Q: What does rVV10 give for C15H15N3O2 (P-1) (at 1 gigapascals)?
A: The unit cell dimension a is 8.026 angstrom, the length of lattice vector b is 8.144 angstrom, the lattice constant c is 10.79 angstrom, the mass density is 1.500 g/cm^3, the average nearest-neighbor distance is 1.148 angstrom and the min. H–1NN distance is 1.033 angstrom.
When C15H15N3O2 (P-1) is measured, a = 8.252, b = 8.511, c = 11.23 Å (single crystal, 120 K, single-crystal X-ray diffraction, on the paper's own axes).

Task: estimate the DFT-r2SCAN result for ZnN6 (C2) (at 4 GPa).
Answer: directional harmonic mean hole mass ⟨1/m_h*⟩⁻¹ 2.880 m0 and median energy of optical transitions 6.184 eV

Task: estimate the SOGGA result for BaZrP2 (P4/nmm).
Answer: near-Fermi-level density of states (DOS, window half-width ≈ 0.2 eV) 0.091 states/eV per atom

Q: What does DFT-PBEsol give for CrRh6Sn (P4/mmm)?
A: The formation energy is -0.22 eV per atom.

Q: What does DFT-PBEsol give for Co2Pd6Ni (Fmmm) (biaxially strained by +1.5% in the (001) plane)?
A: The near-Fermi-level density of states (DOS, window half-width ≈ 0.2 eV) is 1.069 states/eV per atom, the spin polarization around the Fermi energy is -65.52 %, the maximum local spin moment is 2.036 Bohr magnetons, the energy difference ΔE with respect to the unstrained lattice is 4.328 meV per atom and the avg. in-plane stress (+ = tension) is 3.365 GPa.

Q: What does HSE12s give for CoIrAg14 (Cmmm)?
A: The theoretical VBM–CBM gap is 0.00 eV.

Q: What does DFT-r2SCAN give for Ni3S (C2/m) (shear strain of +3.6% between the [010] and [100] directions)?
A: The average nearest-neighbor distance is 2.188 angstrom, the min. S–1NN distance is 2.165 angstrom and the longest center-to-vertex distance in the S coordination polyhedron is 2.528 angstrom.

Q: What does DFT-PBEsol give for CoPd2Zn (P4mm)?
A: The near-Fermi-level density of states (DOS, window half-width ≈ 0.2 eV) is 0.794 states/eV per atom, the Fermi-surface average of v_F is 3.123 10⁵ m/s, the spin polarization around the Fermi energy is -52.84 % and the maximum local spin moment is 1.652 Bohr magnetons.